{"formula": "monoclinic ZrTi3Si3Ge", "sg": "Pm, monoclinic", "xc": "r²SCAN", "ΔE_f [eV atom⁻¹]": -0.77}
{"formula": "tetragonal TiCuInAl intermetallic", "sg": "P4mm, tetragonal", "xc": "GGA-PBE", "crystallographic density D_x [g cm⁻³]": 6.368, "mean nearest-neighbor separation [Å]": 2.696, "unit-cell edge length a [Å]": 2.996, "c [Å]": 7.357, "mean Ti-site bond distance (CN = 13) [Å]": 2.963}
{"formula": "AgSbBr4", "case": "nanosheet", "xc": "GGA-PBEsol", "unit-cell edge length a [Å]": 4.028, "b [Å]": 7.154, "mean nearest-neighbor separation [Å]": 2.796, "thickness d from the bottommost to the topmost atom [Å]": 3.399}
{"formula": "zirconium tin telluride (ZrSnTe4)", "case": "nanosheet, under an in-plane biaxial strain of +3.2%", "xc": "LDA", "remark": "doubtful", "DOS near E_F (about ±0.2 eV) [states/eV per atom]": 0.373}
{"formula": "Al5As2Sb3", "sg": "I-4m2", "case": "+1.5% biaxial strain in the (001) plane", "xc": "SevenNet-l3i5 (machine-learned potential)", "remark": "without LO-TO splitting", "highest optical phonon frequency at Γ [cm⁻¹]": 322}
{"formula": "tetragonal calcium titanium chromium oxide (Ca2TiCrO6)", "sg": "P4/mmm, tetragonal", "xc": "PET-OMat-S (machine-learned potential)", "elastic tensor component C44 [GPa]": 92.43}
{"formula": "orthorhombic Pb2InNbO6 (lead indium niobate)", "sg": "Amm2, orthorhombic", "xc": "revPBE", "theoretical min. direct gap [eV]": 2.889}
{"formula": "hexagonal barium strontium manganese oxide (BaSrMn2O6)", "sg": "P-6m2, hexagonal", "case": "under uniaxial strain of +2.4% in the [1-100] direction", "xc": "MACE-MPA-0 (machine-learned potential)", "remark": "not the ground state", "energy relative to the unstrained structure [meV/atom]": 3.075, "σ (uniaxial, tension positive) [GPa]": 2.894}
{"formula": "hexagonal molybdenum titanium sulfide (MoTiS4)", "sg": "P-6m2, hexagonal", "xc": "rev-vdW-DF2", "mean atomic volume [Å^3/atom]": 18.3}
{"formula": "orthorhombic ordered Mg0.25Zn0.75S", "sg": "Pmm2, orthorhombic", "case": "(001) in-plane biaxial strain of +2%", "xc": "GGA-PBE", "m_h* (harmonic average over directions) [m_0]": 0.468, "energy relative to the unstrained structure [meV/atom]": 3.767, "average in-plane stress (tensile positive) [GPa]": 1.437}
{"formula": "tetradymite-type Sb2SeTe2", "sg": "R-3m", "case": "+1.5% uniaxial strain along [11-20]", "xc": "PBE+D3(BJ)", "lowest zone-center optical phonon frequency (negative if imaginary) [cm⁻¹]": 49.16}
{"formula": "orthorhombic cesium niobium tungsten oxide (CsNbWO6)", "sg": "Imma, orthorhombic", "case": "(100) in-plane biaxial strain of +3%", "xc": "LDA", "theoretical band gap [eV]": 2.58, "observed": "unstrained CsNbWO6 (alloy, Fd-3m): band gap 3.5 eV (diffuse reflectance)"}
{"formula": "rhombohedral bismuth aluminum oxide (BiAlO3)", "sg": "R-3c, rhombohedral", "xc": "PBE+D3", "m_h* (harmonic average over directions) [m_0]": 1.026}
{"formula": "monoclinic Mg2HgIn2Pb intermetallic", "sg": "Pm, monoclinic", "case": "(010) in-plane biaxial strain of -2%", "xc": "GGA-PBEsol", "mean atomic volume [Å^3/atom]": 23.5}
{"formula": "trigonal ordered Hg0.375Zn0.625S", "sg": "P3m1, trigonal", "case": "(0001) in-plane biaxial strain of +1%", "xc": "GGA-PBE", "energy relative to the unstrained structure [meV/atom]": 1.268, "average in-plane stress (tensile positive) [GPa]": 1.032}
{"formula": "orthorhombic Si2GeO6", "sg": "C222, orthorhombic", "xc": "SevenNet-0 (machine-learned potential)", "mean atomic volume [Å^3/atom]": 14.9}